r2SCAN run on MoN (molybdenum mononitride) in P-6m2, hexagonal finished: calculated density = 9.11 g cm⁻³, atomization energy per atom = 5.67 eV/atom, Fermi-level density of states = 0.53 per eV per atom; vs observed: MoN (phase not stated): density = 9180 kg/m³
r2SCAN+U run on Cs2KCeI6 in Fm-3m (remark: the magnetic order is undecided) finished: largest atom-resolved magnetic moment = 1.02 Bohr magnetons, saturation magnetic polarisation J_s = 0.02 T, E(lowest non-FM order) − E(FM) = 0.0 meV per magnetic atom
r2SCAN run on GdFeO3-type YVO3 finished: largest atom-resolved magnetic moment = 1.44 Bohr magnetons, saturation magnetic polarisation J_s = 0.00 T, E(lowest non-FM order) − E(FM) = -7 meV per magnetic atom; vs observed: ordered moment = 1.72 μB (low-temperature perovskite phase (below 75 K), single crystal, for V, neutron diffraction magnetic refinement)
PBEsol run on CeMgF6 in Fm-3m finished: V/N = 17.8 Å³/atom
r2SCAN run on Sc3AsS3 in Pc, monoclinic finished: theoretical bandgap energy = 0.45 eV
r2SCAN+rVV10 run on K2BeCl4 in Fd-3m, cubic finished: E_f = -1.99 eV/atom; vs observed: K2BeCl4 (phase not stated): formation enthalpy = -1406.7 kJ/mol (298 K)
PBE run on CsAuO in I4/mmm, tetragonal finished: V/N = 28.4 Å³/atom; vs observed: volume = 26.54 Å³/atom (diffraction)
PBE run on MnCo2RhP2 in Pmn2_1, orthorhombic finished: E_f = -0.62 eV/atom
HSE06 run on Mn2Zn2As2Te in I-4m2, tetragonal finished: theoretical bandgap energy = 1.22 eV
HSE06 run on hollandite titanium dioxide finished: net magnetization = 0.00 μ_B/atom
PBE run on lacunar spinel GaV4Se8 in F-43m finished: V/N = 20.6 Å³/atom; vs observed: volume = 20.02 Å³/atom (diffraction)
HSE06 run on CuHf2N3 in Cmc2_1, orthorhombic finished: theoretical smallest direct band-gap energy E_g,dir = 2.72 eV, calculated density = 9.06 g cm⁻³, energy above the convex hull of competing phases = 266 meV atom⁻¹
r2SCAN0 run on Li2HfF6 (lithium hexafluorohafnate) in P-31m, trigonal finished: theoretical bandgap energy = 11.25 eV
r2SCAN run on UHf2N4 in Cmcm, orthorhombic finished: E_f = -1.85 eV/atom
r2SCAN run on PtTl2 in I4/mcm, tetragonal finished: E_f = -0.10 eV/atom
r2SCAN+D4 run on GeSe·2H2O in Cmc2_1, orthorhombic finished: calculated density = 3.35 g cm⁻³, energy above the convex hull of competing phases = 68 meV atom⁻¹